DFT results

## AgAlS<sub>2</sub> in P3m1, applied [1-100]–[0001] shear of +3%
PBEsol results
calculated E<sub>g</sub>: 1.75 eV
lab value: unstrained AgAlS2 (chalcopyrite, I-42d): band gap 3.13 eV

## Ga<sub>2</sub>Te<sub>5</sub> in I4/m, uniaxial strain ∥ [100]: +3%, transverse dimensions constant
evGW0@r²SCAN results
calculated E<sub>g</sub>: 1.85 eV
lab value: Ga2Te5 (I4/m): smallest direct gap 1.36 eV (film, optical absorption corrected for scattering)

## C<sub>6</sub>H<sub>4</sub>BrNO<sub>2</sub> in P1, pressurized to 2 GPa
PBE0 results
calculated E<sub>g</sub>: 4.68 eV

## Ti3Ru in Fm-3m, at 5 GPa
r2SCAN results
calculated E<sub>g</sub>: 0.00 eV

## Ba<sub>2</sub>SrTa<sub>2</sub>O<sub>8</sub> in R-3m, with the lattice vectors of Ba<sub>2</sub>SrV<sub>2</sub>O<sub>8</sub>
evGW0@PBEsol results
calculated E<sub>g</sub>: 6.36 eV

## YbMn<sub>2</sub>Ga<sub>2</sub> in I4/mmm
PBEsol results
remark: not the ground state; 4f levels left out
calculated E<sub>g</sub>: 0.00 eV

## C12H12N2Te2 in P-1
HISS results
calculated E<sub>g</sub>: 2.41 eV

## HfZrTi<sub>2</sub>O<sub>8</sub> in P-42m
DSH results
calculated E<sub>g</sub>: 4.77 eV

## Zr<sub>4</sub>Fe<sub>2</sub>Pt<sub>2</sub>SbAs<sub>3</sub> in C2, -3% isotropic strain within the (100) plane
vdW-DF3-opt2 results
calculated E<sub>g</sub>: 0.95 eV

## Co<sub>4</sub>RhNiAl<sub>6</sub> in Imm2, +1% uniaxial strain parallel to [001]
HSE06 results
calculated E<sub>g</sub>: 0.00 eV

## CuZn<sub>5</sub> in Cmmm, with the lattice vectors of AgZn<sub>5</sub>
AM05 results
calculated E<sub>g</sub>: 0.00 eV

## YTiPt<sub>6</sub> in P4/mmm
HSE06 results
calculated E<sub>g</sub>: 0.00 eV

## TiNbN<sub>2</sub> in P4/mmm, +0.8% isotropic strain within the (001) plane
mBEEF results
calculated E<sub>g</sub>: 0.00 eV

## Ti<sub>3</sub>Se<sub>4</sub>Te<sub>2</sub> in P3m1, pressurized to 3 GPa
HSE06+D3(BJ) results
calculated E<sub>g</sub>: 0.00 eV

## Mg<sub>2</sub>WMoN<sub>4</sub> in P-6m2
B3LYP results
calculated E<sub>g</sub>: 1.54 eV

## cubic SrSnO<sub>3</sub> in Pm-3m
HSE06 results
calculated E<sub>g</sub>: 3.17 eV
lab value: SrSnO3 (orthorhombic perovskite, Pnma): band gap 4.27 eV (indirect)